1. orthorhombic BiGaO2(CO3) (space group Cmcm): r2SCAN+rVV10 calculated band gap 3.83 eV
2. tetragonal Ta2Au2Ge (space group P4/m): DFT (r2SCAN) calculated band gap 0.00 eV
3. orthorhombic GeS2 (space group Ibam): hybrid DFT (HSE06) calculated band gap 3.25 eV; vs observed: GeS2 (phase not stated): band gap 3.4 eV
4. RuB4 (space group P42/nmc): DFT (r2SCAN) calculated band gap 1.77 eV
5. fergusonite LaNbO4 (space group C2/c): r2SCANh calculated band gap 5.19 eV; vs observed: optical gap 4.35 eV (from a fit that allows for excitons, at an unstated temperature, by diffuse reflectance, on a powder)
6. triclinic V2O3 (space group P-1): r2SCAN+U calculated band gap 1.10 eV; vs observed: V2O3 (phase not stated): band gap 0.66 eV (low-temperature insulating phase)
7. beta-LiGaO2: r2SCANh calculated band gap 4.90 eV; vs observed: optical gap 5.6 eV (at an unstated temperature, on a sample made by ion exchange)
8. VMoO3 (space group R-3): r2SCAN+U calculated band gap 1.33 eV
9. Zn4BeO5 (space group Pna21): DFT (r2SCAN) calculated band gap 2.01 eV
10. rhombohedral CuFeO2 (space group R-3): hybrid DFT (HSE06) calculated band gap 2.31 eV; vs observed: CuFeO2 (R-3m): band gap 1.5 eV (p-type)
11. triclinic Na4CdO3 (space group P-1): hybrid DFT (HSE06) calculated band gap 2.63 eV
12. Sr3HfO5 (space group P-4n2): DFT (r2SCAN) calculated band gap 3.91 eV
13. trigonal AlBO3 (space group P-3m1): DFT (r2SCAN) calculated band gap 5.99 eV
14. Ag2SeO4 (space group Fddd): DD-r2SCANH with spin-orbit coupling calculated band gap 3.60 eV
15. triclinic MnGe2O4(AsO4) (space group P1): hybrid DFT (HSE06) calculated band gap 4.04 eV
16. Nd2Tb4O8(O2) (space group C2/m): DFT (r2SCAN) (remark: 4f levels left out) calculated band gap 4.51 eV